{"compound": "Pb4S3", "space_group": "No. 166", "method": "HSE06", "volume [Å³ per atom]": 27.3}
{"compound": "SrRhCoSnSi", "space_group": "No. 44", "method": "SevenNet-0 (machine-learned potential)", "volume [Å³ per atom]": 20.0}
{"compound": "SrPtCuGa2", "space_group": "No. 129", "system": "+1% (001) biaxial strain", "method": "HSE06", "volume [Å³ per atom]": 19.8}
{"compound": "Mg3Y4Ga", "space_group": "No. 123", "system": "+3% (001) biaxial strain", "method": "PBEsol", "volume [Å³ per atom]": 25.8}
{"compound": "Li2HPS4", "space_group": "No. 1", "method": "MACE-MPA-0 (machine-learned potential)", "volume [Å³ per atom]": 19.4}
{"compound": "WRhNi2", "space_group": "No. 139", "system": "-1.5% (100) biaxial strain", "method": "r2SCAN", "volume [Å³ per atom]": 12.3}
{"compound": "SiF4", "space_group": "No. 15", "method": "vdW-DF-cx", "volume [Å³ per atom]": 12.4, "measured": "SiF4 (I-43m): volume = 15.83 Å³/atom (diffraction)"}
{"compound": "ZrCuAl", "space_group": "No. 74", "system": "ε_[010] = +1.5%, uniaxial", "method": "EAM (force field)", "volume [Å³ per atom]": 16.5}
{"compound": "Cs2GaH4F", "space_group": "P4/mmm", "method": "vdW-DF", "volume [Å³ per atom]": 21.8}
{"compound": "MgCoCu2B", "space_group": "No. 123", "method": "BEEF-vdW", "volume [Å³ per atom]": 12.4}
{"compound": "B2S2O9", "space_group": "No. 5", "system": "+0.5% (001) biaxial strain", "method": "r2SCAN+D3(BJ)", "volume [Å³ per atom]": 10.5}
{"compound": "InGa5P2As4", "space_group": "No. 6", "system": "-1.2% (001) biaxial strain", "method": "HSE06", "volume [Å³ per atom]": 22.5}
{"compound": "Mn2Au4Ni3", "space_group": "No. 12", "method": "PBEsol", "volume [Å³ per atom]": 14.0}
{"compound": "CO2", "space_group": "No. 182", "method": "PBEsol", "volume [Å³ per atom]": 8.8, "measured": "CO2 (Pa-3): volume = 14.82 Å³/atom (150 K, diffraction)"}
{"compound": "C3H5N3O8", "space_group": "Cmc21", "system": "at 2 GPa", "method": "rVV10", "volume [Å³ per atom]": 9.2, "measured": "C3H5N3O8 (Cmc21) at ambient pressure: volume = 10.48 Å³/atom (293 K, diffraction)"}
{"compound": "BeCd6Se7", "space_group": "R3", "method": "HSE06", "volume [Å³ per atom]": 26.9}
{"compound": "PtPd2NiGe4", "space_group": "No. 6", "system": "ε_[001] = +1.5%, uniaxial", "method": "PBEsol", "volume [Å³ per atom]": 15.3}
{"compound": "Al2SSe2", "space_group": "No. 109", "system": "ε_[110] = -1.2%, uniaxial", "method": "SevenNet-0 (machine-learned potential)", "volume [Å³ per atom]": 27.8}
{"compound": "Pb5SnSe6", "space_group": "No. 164", "system": "+2% (11-20) biaxial strain", "method": "r2SCAN", "volume [Å³ per atom]": 29.9}
{"compound": "Pb2TiO4", "space_group": "No. 139", "system": "under an applied pressure of 12 GPa", "method": "LDA", "volume [Å³ per atom]": 12.7}
{"compound": "Mg4HfZrFe2Rh8", "space_group": "I4/mmm", "method": "PBEsol", "volume [Å³ per atom]": 14.7}
{"compound": "Pt3Al", "space_group": "No. 59", "method": "SevenNet-0 (machine-learned potential)", "volume [Å³ per atom]": 15.3}
{"compound": "MgHg3TeSe3", "space_group": "No. 8", "method": "PBEsol", "volume [Å³ per atom]": 29.7}
{"compound": "Ge3S2Te4", "space_group": "P3m1", "system": "at 2 GPa", "method": "rev-vdW-DF2", "volume [Å³ per atom]": 23.7}
{"compound": "Fe3AlSiGe", "space_group": "No. 99", "method": "r2SCAN", "volume [Å³ per atom]": 11.0}
{"compound": "cubic perovskite LaTiO3", "system": "under an applied pressure of 16 GPa", "method": "LDA", "volume [Å³ per atom]": 10.9, "measured": "LaTiO3 (Pm-3m) at ambient pressure: volume = 12.05 Å³/atom (diffraction)"}
{"compound": "Ti6Al2C", "space_group": "Fm-3m", "method": "r2SCAN", "volume [Å³ per atom]": 15.5}
{"compound": "cubic antiperovskite Sr3SiO", "space_group": "Pm-3m", "method": "r2SCAN", "volume [Å³ per atom]": 25.6, "measured": "Sr3SiO (Pnma): volume = 25.54 Å³/atom (diffraction)"}
{"compound": "Fr2AgCl6", "space_group": "No. 225", "system": "under an applied pressure of 1.5 GPa", "method": "PBEsol", "volume [Å³ per atom]": 27.1}
{"compound": "TaAg5", "space_group": "P-62m", "method": "PBEsol", "volume [Å³ per atom]": 16.6}
{"compound": "Cu2V2Se3S3", "space_group": "No. 6", "system": "ε_[001] = -1.5%, uniaxial", "method": "rev-vdW-DF2", "volume [Å³ per atom]": 17.8}
{"compound": "VNi7", "space_group": "No. 225", "method": "HSE06", "remark": "doubtful", "volume [Å³ per atom]": 11.5}